compound	space group	system	theory	remark	result	experiment
cubic Y3HfO	Pm-3m	-	SevenNet-l3i5 (machine-learned potential)	-	lowest optical phonon at the zone centre (negative if imaginary) 80.04 cm⁻¹	-
ScAg2Zn	Fm-3m	-	LDA	-	density of states within about 0.2 eV of the Fermi level 0.594 states/eV per atom; mean Fermi velocity 5.314 10⁵ m/s	-
monoclinic VW2S6	Cm	-	r2SCAN+D3(BJ)	-	density 6.438 g/cm³; mean distance to the nearest neighbour 2.370 Å; lattice constant a 12.16 Å; lattice constant b 3.172 Å; lattice constant c 9.481 Å; β of the conventional cell 120.5 °	-
CoNiSi	Pnma	at 10 GPa	r²SCAN	-	density of states within about 0.4 eV of the Fermi level 0.732 states/eV per atom	-
tetragonal Mg2ZnO3	I4/mmm	-	GGA-PBEsol	-	mean electron effective mass 0.29 m_e	-
Hg4SnSe2Te3	R-3m	-	PET-OMat-S (machine-learned potential)	-	volume 27.9 Å³/atom	-
rhombohedral KNaSr2Cl6	R3	under uniaxial strain of +0.75% in the [11-20] direction	HSEsol	-	computed smallest direct gap 6.506 eV	-
tetragonal Fe7Pt9	I4/mmm	-	SevenNet-0 (machine-learned potential)	not the ground state; without LO-TO splitting	highest zone-center phonon frequency 187 cm-1	-
orthorhombic TaW3Mo4Ru4Pt4	Immm	biaxially strained by -4.5% in the (001) plane	MVS	-	density of states within about 0.4 eV of the Fermi level 0.662 states/eV per atom	-
monoclinic CaMgHg2Zn3S7	Cm	pressurized to 1.5 GPa	HSE	-	volume 22.8 Å³/atom	-
trigonal Cd5ZnS2Te4	P3m1	-	GGA-PBEsol	-	formation energy -0.43 eV/atom	-
CoPtNiSi6	P3m1	-	HSE	doubtful: it includes the strain energy of another functional's geometry	formation energy -0.41 eV/atom	-
Sr2MgBN3	P4/mmm	-	MACE-MPA-0 (machine-learned potential)	-	shear modulus (Hill average) 25.31 GPa; Young's modulus (Hill average) 68.85 GPa; elastic constant C11 150.9 GPa; elastic constant C12 34.53 GPa; elastic constant C13 67.77 GPa; elastic constant C33 99.21 GPa	-
monoclinic Hg3SnPb2As3Sb3	Cm	-	r²SCAN	-	density of states within about 0.4 eV of the Fermi level 0.157 states/eV per atom; shear modulus (Hill average) 14.37 GPa; Young's modulus (Hill average) 38.56 GPa; Poisson's ratio (Hill average) 0.342; longitudinal speed of sound in a polycrystal 2.862 km/s; transverse speed of sound in a polycrystal 1.403 km/s	-
cubic CdScPdNi	F-43m	-	HSE	-	volume 16.4 Å³/atom	-
trigonal NiCu2	P-3m1	-	WC	-	computed band gap 0.00 eV	-
monoclinic TiSi2O6	C2	-	rigid-ion Morse (force field)	-	volume 14.4 Å³/atom	-
tetragonal Cs2KSnOF5	I4mm	-	HSE	-	density 4.396 g/cm³; mean distance to the nearest neighbour 2.300 Å; lattice constant a 6.575 Å; lattice constant c 9.343 Å; mean distance from the Sn site to its 6 nearest neighbours 2.021 Å	-
cubic WNi7	Fm-3m	under uniaxial strain of +2.4% in the [111] direction	LDA	-	density of states within about 0.2 eV of the Fermi level 1.158 states/eV per atom	-
orthorhombic C6H13ClN2	Cmc21	pressurized to 1 GPa	r2SCAN+D3(BJ)	doubtful: two programs disagree under rVV10	lattice constant a 6.894 Å	C6H13ClN2 (Cmc21): a = 7.368, b = 10.076, c = 10.227 Å (295 K, diffraction, on the paper's own axes)
Na4MgSi2Se6	C2	-3% uniaxial strain along [100]	B1WC	-	computed smallest direct gap 3.756 eV	unstrained Na4MgSi2Se6 (monoclinic, C2): band gap 2.85 eV
rhombohedral Se (elemental selenium)	R-3m	-	rVV10	-	volume 26.8 Å³/atom	Se (P21/c): volume 29.81 Å³/atom (299 K, diffraction)
tetragonal Mg6LaSc	P4/mmm	-	GGA-PBEsol	-	volume 23.9 Å³/atom	-
rhombohedral TlGaF6	R-3	biaxially strained by -1.5% in the (0001) plane	HSE	-	strain normal to the (0001) plane 0.960 %	-